DFT results

phenakite-type Li₂BeF₄
functional: DFT-HSE06
calculated direct gap E_g^dir: 9.99 eV

Tl₂Hg₃Te₄ (C2/c), on the r2SCAN+rVV10 structure
functional: an optimally tuned hybrid with spin-orbit coupling
calculated direct gap E_g^dir: 1.13 eV
lab value: optical gap = 0.9 eV (at an unstated temperature)